First-principles data

* OsFe2Pt (space group P4/mmm): AM05 net magnetization 0.00 μB/atom
* Mg2Mn3AlSe8 (space group R-3m), +2% biaxial strain in the (11-20) plane: DFT (PBEsol) net magnetization 0.85 μB/atom
* FeCoO2 (space group P2/m), -1.5% (100) biaxial strain: DFT (PBEsol) net magnetization 0.00 μB/atom
* Fe3PtPd (space group P4mm): DFT (PBEsol) net magnetization 1.77 μB/atom
* Ni3Fe (space group R-3m), ε_[11-20] = +2%, uniaxial: LAK net magnetization 1.26 μB/atom; vs expt.: unstrained Ni3Fe (Cu3Au type, Pm-3m): saturation moment per atom 1.2 μB (ordered, approximate)
* TiYO3 (space group P3m1), under an applied pressure of 10 GPa: DFT (r2SCAN) net magnetization 0.20 μB/atom; vs expt.: TiYO3 (phase not stated) at ambient pressure: saturation moment per atom 0.168 μB (single crystal, 4.2 K)
* AgInV2O6 (space group P4/mmm): DFT (PBE) (remark: doubtful) net magnetization 0.09 μB/atom
* Mn2PBr (space group P3m1): hybrid DFT (HSE06) net magnetization 0.00 μB/atom
* ScAu2FeO4 (space group C2/m), -1% (001) biaxial strain: vdW-DF-cx net magnetization 0.00 μB/atom
* PdCo (space group R-3m): optB86b-vdW (remark: not the ground state) net magnetization 0.00 μB/atom; vs expt.: PdCo (alloy, Fm-3m): saturation moment per atom 1.165 μB (magnetic induction)
* RuCo3Si4 (space group R3), +1.5% (0001) biaxial strain: DFT (PBEsol) net magnetization 0.05 μB/atom
* CoInNi (space group P3m1): revPBE net magnetization 0.00 μB/atom
* Fe3CoB2 (space group Fmm2): DFT (PBE) net magnetization 1.06 μB/atom
* Fe3Ni2 (space group C2/m), -1.2% biaxial strain in the (100) plane: DFT (PBEsol) net magnetization 1.73 μB/atom; vs expt.: unstrained Fe0.6Ni0.4 (alloy, Fm-3m): saturation moment per atom 1.82 μB
* TaTiO4 (space group Cmmm): r2SCAN+rVV10 net magnetization 0.14 μB/atom
* Ni (space group Im-3m): RPBE net magnetization 0.57 μB/atom; vs expt.: Ni (bcc, Im-3m): saturation moment per atom 0.52 μB (film under 3.5 nm thick on GaAs(001))
* RuCrCoSi (space group F-43m): DFT (PBEsol) net magnetization 0.75 μB/atom
* Mn5FeSn2 (space group Amm2), biaxially strained by +2.4% in the (010) plane, cell otherwise fixed: DFT-LDA net magnetization 1.74 μB/atom
* VPtTe4 (space group P2/m): r2SCAN+rVV10 net magnetization 0.30 μB/atom
* NiFeSe2 (space group P-4m2): DFT (PBE) (remark: not the ground state) net magnetization 0.39 μB/atom
* RuRhNiAl (space group F-43m): DFT (r2SCAN) net magnetization 0.50 μB/atom
* Fe5Mo3 (space group Im-3m), +3.6% biaxial strain in the (111) plane: DFT (PBE) net magnetization 1.24 μB/atom
* Pd2Co3 (space group R-3m): DFT (PBE) net magnetization 1.21 μB/atom
* BaInCoO4 (space group P212121): DFT (r2SCAN) net magnetization 0.00 μB/atom